HSE run on parsonsite (Pb2UO2(PO4)2) finished: ΔEf = -2.43 eV per atom
PBEsol, with HSE06's band energies run on Be3 Mg1 Te4 (I-42m), carriers: holes finished: acoustic-phonon contribution to the hole resistivity, to the nearest 5% = 5 %, HSE06 valence-band density-of-states mass = 0.51 m0
HSE run on O8 Pb2 Pt3 (R-3m) finished: theoretical minimum direct band gap = 2.28 eV
Slack's formula on r2SCAN's elastic constants run on cesium metagermanate (Cs2GeO3) (C2/m) finished: κ_lat at 300 K from Slack's equation = 0.2 W/(m K)
r²SCAN run on barium zinc fluoride (BaZnF4) (P21/c) finished: volume = 14.7 Å^3/atom; vs experimental value: BaZnF4 (Cmc21): volume = 14.85 Å³/atom (295 K, diffraction)
GGA-PBEsol run on B4 Sc1 Ti1 (Pmma) finished: theoretical band gap = 0.00 eV
r2SCAN+U run on Be1 O4 V2 (I41/a) finished: modulus of rigidity (G) = 117 GPa, Young's modulus of elasticity = 294 GPa
G0W0 from r2SCAN (with r2SCAN's spin-orbit coupling added) run on ZnGa4Sb4Te (P1) finished: theoretical min. direct gap (G0W0, incl. SOC) = 0.81 eV, theoretical ΔEg (direct minus fundamental, SOC-corrected G0W0) = 0.00 eV
HSE run on BaLaGaO4 (P212121), temperature: 300 finished: phonon thermal conductivity along c at 300 K from Boltzmann transport calculations with the HSE06 hybrid functional = 1.80 W/(m K)
r2SCAN+rVV10 run on ordered Ba1.5Sr1.5Ag2Te7 (10-11) (P63/m) finished: specific surface energy = 0.50 J m⁻²
r²SCAN run on Al6 Mg5 O14 (P-1) finished: bulk modulus = 186 GPa
r²SCAN run on calcium indate (CaIn2O4) (Fd-3m) finished: bulk modulus = 137 GPa